Calculations on PbSeS (Pmn21) with AM05 (remark: doubtful: the cell and its end members may not have kept one structure) yield an E_mix (ref. PbSe2 and PbS2, both Pnnm) of 10.20 meV/atom.
With r²SCAN+D3(BJ)-ATM, we obtain for chalcopyrite CuGaSe2 (under uniaxial strain of +1.6% in the [100] direction, other dimensions fixed) a theoretical electronic band gap of 0.55 eV. As measured, unstrained CuGaSe2 (chalcopyrite, I-42d) has a band gap of 1.7 eV (direct).
Calculations on SrAs2Se4 (P1) with GGA-PBEsol yield a m_h* (harmonic average over directions) of 0.787 m0, a Hill shear modulus of 6.98 GPa, a modulus of elasticity (Hill average) of 18.66 GPa, a max. Γ phonon freq. (computed cell) of 270.7 1/cm, a ν (Hill average) of 0.336 and an isotropic aggregate V_P of 2.456 km s⁻¹.
Calculations on ordered BeSiAs0.5P1.5 (C2) with SOGGA yield a m_h* (harmonic average over directions) of 0.273 m0.
Calculations on cubic Cs2NaAlF6 (Fm-3m) (+2% (001) biaxial strain) with PET-OMat-S (machine-learned potential) yield an E_strain of 1.256 meV/atom and an average in-plane stress (tensile positive) of 0.618 GPa.
Calculations on KAgCdS2 (P2/c) with GGA-PBEsol yield a speed of sound (shear waves, polycrystal) of 1.445 km s⁻¹ and a Debye temperature from elastic constants of 163.6 K.
With GGA-PBEsol, we obtain for HfPtGa2 (Cmcm) a speed of sound (shear waves, polycrystal) of 2.158 km s⁻¹ and a Debye temperature from elastic constants of 284.1 K.
With HSE, we obtain for YNiGa (P63/mmc) a minimum optical phonon frequency ω_min at the Γ point (imaginary modes negative) of 79.52 1/cm.
With GGA-PBEsol, we obtain for WNbCSn (P-3m1) an incompressibility of 195 GPa.
With DFT-LDA, we obtain for ZnO2 (Pa-3) (+1% biaxial strain in the (110) plane, other dimensions held) a theoretical electronic band gap of 2.10 eV. Experimentally, ZnO2 (Pa-3) has a band gap of 4.6 eV (nanostructure, optical absorption).
With MACE-MPA-0 (machine-learned potential), we obtain for Ti2Mn2Ru (R-3m) (remark: doubtful: it relaxed to a cell whose proportions differ from the given one's by over 8%) a cell volume per atom of 13.3 A^3/atom.
With DD-RSH-CAM, we obtain for H3OI (R3m) a theoretical electronic band gap of 6.62 eV.
Calculations on V2Ru (P-3m1) (in the Ta2Ru lattice) with MS-B86bl yield a near-Fermi-level density of states (DOS, window half-width ≈ 0.2 eV) of 0.719 states/eV per atom.
With DFT-LDA, we obtain for In2TeSeH2 (P-6m2) a formation energy per atom of 0.10 eV/atom.
With SevenNet-0+D3(BJ) (machine-learned potential), we obtain for NaGaGe (P63/mmc) (remark: doubtful: it relaxed to a cell whose proportions differ from the given one's by over 8%) an incompressibility of 34 GPa.
With PET-OMat-S (machine-learned potential), we obtain for La2Au (R-3m) a minimum optical phonon frequency ω_min at the Γ point (imaginary modes negative) of 76.76 1/cm.
Calculations on FePt2Ni (P4/mmm) (-2.25% uniaxial strain along [001]) with GGA-PBEsol yield a cell volume per atom of 13.1 A^3/atom.
With HSE, we obtain for Ba2AuTlO4 (P4/mmm) (on the lattice of Ba2AuInO4) (remark: doubtful) a theoretical electronic band gap of 0.35 eV.
With optPBE-vdW, we obtain for KCdSbCl6 (P312) (-3% (0001) biaxial strain) a minimum optical phonon frequency ω_min at the Γ point (imaginary modes negative) of 30.81 1/cm.
Calculations on WTi2O6 (C2) with GGA-PBEsol yield a cell volume per atom of 20.8 A^3/atom.
With r²SCAN+rVV10, we obtain for SnGeBi2Te5 (R3m) a minimum optical phonon frequency ω_min at the Γ point (imaginary modes negative) of 24.34 1/cm.
Calculations on In5AlSb6 (Pmm2) with GGA-PBEsol (remark: without LO-TO splitting) yield a top zone-centre optical mode of 296 1/cm.
Calculations on Ni4ZnAs3 (P-6m2) with SCAN+rVV10 yield a near-Fermi-level density of states (DOS, window half-width ≈ 0.2 eV) of 0.582 states/eV per atom.
With GGA-PBEsol, we obtain for Ba3SrCa2S6 (Cm) (remark: doubtful) an electron effective mass m* of 0.42 m0.
Calculations on Lu2BiSbO6 (R3) with SCAN0 yield a theoretical minimum direct energy gap of 5.187 eV.
Calculations on CaIn2O4 (Fd-3m) with r²SCAN yield a theoretical minimum direct energy gap of 2.643 eV. Experiment gives CaIn2O4 (orthorhombic, Pnma) a band gap of 3.88 eV (powder, diffuse reflectance).
Calculations on Ag2Te (P212121) with B3LYP yield a theoretical electronic band gap of 0.78 eV. In the lab, Ag2Te (P21/c) shows a band gap of 0.06 eV.
With GGA-PBEsol, we obtain for PdNiO2 (R-3m) (-0.5% (0001) biaxial strain) a near-Fermi-level density of states (DOS, window half-width ≈ 0.2 eV) of 0.604 states/eV per atom, a Fermi velocity averaged over the Fermi surface of 3.135 10⁵ m/s, an E_strain of 0.494 meV/atom and an average in-plane stress (tensile positive) of -1.605 GPa.
With rev-vdW-DF2, we obtain for GeS2 (I-42d) (+1.2% (110) biaxial strain) (remark: doubtful: it relaxed to a cell whose proportions differ from the given one's by over 8%) a cell volume per atom of 23.7 A^3/atom. Experiment gives unstrained GeS2 (I-42d) a volume of 22.88 Å³/atom (diffraction).
With DD-PBE0, we obtain for ordered Ga0.25Sc0.25Al0.5N (Cm) a theoretical minimum direct energy gap of 3.321 eV.
Calculations on ordered Mg0.8Cd0.2S (R3m) with GGA-PBEsol yield an elastic stiffness c13 of 40.67 GPa, an elastic stiffness c33 of 94.92 GPa, an elastic stiffness c44 of 15.62 GPa, a ν (Hill average) of 0.361, an isotropic aggregate V_P of 5.568 km s⁻¹ and a speed of sound (shear waves, polycrystal) of 2.593 km s⁻¹.
With r²SCAN, we obtain for monoclinic Cu2SiS3 (+3.6% shear, axes [010] and [100]) a theoretical minimum direct energy gap of 1.600 eV. In experiments on unstrained Cu2SiS3 (Cc), the band gap is 2.56 eV (powder).